DFT results

LaNi2H4 (Cmmm, #65) | r²SCAN | cell volume per atom: 10.6 Å^3/atom
Tl2Au2SiS4 (Ibam, #72) | r²SCAN | ρ_calc: 7.17 g/cc | E_hull (compound itself excluded from the hull): 55 meV per atom | cohesive energy: 3.53 eV atom⁻¹
sulvanite Cu3VS4 | an independent-particle absorption spectrum (r2SCAN+rVV10, shifted to HSE06's gap) | ion-clamped dielectric constant within the independent-particle approximation (IPA): 7.29 | IPA birefringence Δn(0) in the static limit: 0.000 | zero-frequency IPA refractive index n(0): 2.70 | spread in the absorption edge across light polarizations: 0.00 eV | calculated offset of the absorption edge above Eg: 0.52 eV
RbNaTiTe3 (Cmcm, #63) | r2SCAN+rVV10 | frequency of the lowest Γ-point optical mode: -20 1/cm | top of the phonon spectrum at Γ with the LO–TO correction applied: 321 1/cm
pyrochlore lutetium stannate | r²SCAN | magnetic moment: 0.00 Bohr magnetons per atom
vanadium pentoxide (Cmcm, #63) | r2SCAN+rVV10 | magnetic moment: 0.00 Bohr magnetons per atom
monoclinic rubidium molybdate | r2SCAN, of the electrons alone, at long wavelengths | refractive index: 1.613 | linear birefringence: 0.015
Au3TlGe (P4mm) | r2SCAN with spin-orbit coupling | r2SCAN mean spin splitting at EF: 140 meV
RuB8O6 (P-3, #147) | r²SCAN | magnetic moment: 0.00 Bohr magnetons per atom
ScCoGe (P-62m, #189) | r²SCAN | ρ_calc: 6.26 g/cc | E_hull (compound itself excluded from the hull): 10 meV per atom | DOS at EF: 0.29 per eV per atom
TlCrSe2 (P-3m1) | r²SCAN (remark: the magnetic order is undecided) | maximum local magnetic moment: 2.98 μB | net magnetization: 0.00 T | energy advantage of parallel spin alignment over the best alternative arrangement: -2 meV per magnetic atom
CaPtGa2 (Cmcm, #63) | PBEsol with the coupling to phonons | Sommerfeld coefficient: 6.17 mJ/(mol K²)
K4H3Cl (Pm-3m, #221) | rev-vdW-DF2 | magnetic moment: 0.00 Bohr magnetons per atom
AgBiF4 (P4/mmm) | HSE06 | calculated lowest direct bandgap: 3.91 eV
YZrNbN3 (P3m1, #156) | PBEsol | magnetic moment: 0.00 Bohr magnetons per atom
lithium orthoniobate (C2, #5) | at 0 K, r2SCAN | largest component of the clamped Pockels tensor: 75.88 pm/V | max. n³r^S: 690.3 pm/V | clamped (n³r/ε)_max with ε along the field: 6.77 pm/V
MgZn3O4 (P3m1, #156) | HSE06 | calculated energy gap: 2.93 eV; vs lab value: Mg0.25Zn0.75O (alloy, wurtzite, P63mc): band gap 3.8 eV (film, 300 K, optical absorption)
PdTa2S6 (C2/m) | r2SCAN+rVV10 | formation enthalpy: -0.97 eV atom⁻¹
BaSr2GeO5 (I4/mcm, #140), temperature: 300 | Boltzmann equation in PET-MAD, on a structure that the potential relaxed and DFT didn't | coherence (tunnelling) conductivity normalised to total κL at room temperature (BTE, MLIP force constants): 21 % | relative weight of the four-phonon channel in the scattering of phonons that carry heat, from MLIP-based Boltzmann transport at room temperature: 13 % | MFP below which phonons contribute 50% of κ_lat at room temperature (ML potential, BTE): 7.6 nm
In(SH)S (Pmn21, #31) | a learned potential, harmonic, on a structure that the potential relaxed and DFT didn't | lowest zone-center optical phonon frequency (MLIP, imaginary shown as negative): 58 1/cm | highest zone-centre mode wavenumber from an ML force field neglecting LO/TO splitting: 2445 1/cm | minimum phonon frequency over cell-doubling q-points with a machine-learned interatomic potential (negative values denote imaginary frequencies): 33 1/cm | most negative phonon frequency (MLIP, 0 if no imaginary modes): 0 1/cm | maximum phonon frequency (machine-learning potential): 2489 1/cm | ⟨ωph⟩ (ML potential): 445 1/cm
Lu2(CN2)3 (R-3c) | HSE06 | calculated energy gap: 5.41 eV
HgZnSe2 (I-42d, #122) | r2SCAN+rVV10 | cell volume per atom: 25.4 Å^3/atom
MoBTe3 (P-3m1, #164) | r2SCAN+D4 | effective mass of electrons: 0.91 m_e
GeBrCl (Pm, #6) | optB86b-vdW | formation enthalpy: -0.74 eV atom⁻¹
TiW2 (I4/mmm, #139) | anisotropic Eliashberg theory in PBEsol | Tc obtained by solving the anisotropic Eliashberg equations: 2.4 K
MgZn2P2 (P-3m1, #164) | r²SCAN | calculated Kane parameter Ep for the transition across the lowest direct bandgap: 0.00 eV
NaTaB2O6 (Pmn21, #31) | r²SCAN | calculated lowest direct bandgap: 4.75 eV
Au2HgTl2Bi (R3m, #160) | r²SCAN | cell volume per atom: 27.1 Å^3/atom
BaTlPbH (P3m1), element: Ba | a learned potential, harmonic, on a structure that the potential relaxed and DFT didn't | lowest zone-center optical phonon frequency (MLIP, imaginary shown as negative): 76 1/cm | highest zone-centre mode wavenumber from an ML force field neglecting LO/TO splitting: 881 1/cm | minimum phonon frequency over cell-doubling q-points with a machine-learned interatomic potential (negative values denote imaginary frequencies): 25 1/cm | most negative phonon frequency (MLIP, 0 if no imaginary modes): 0 1/cm | maximum phonon frequency (machine-learning potential): 1021 1/cm | ⟨ωph⟩ (ML potential): 235 1/cm
BeBrCl (C2/m, #12) | PBE+D3 | formation enthalpy: -1.23 eV atom⁻¹
TcRh2 (R-3m, #166) | r²SCAN | magnetic moment: 0.00 Bohr magnetons per atom
sodium trichloride (R-3m, #166) | r2SCAN+rVV10 | magnetic moment: 0.00 Bohr magnetons per atom